With PBEsol+SOC, we obtain for cubic YOF (F-43m) a calculated minimum direct band gap of 5.754 eV. Experiment gives YOF (R-3m) a band gap of 7.2 eV (powder).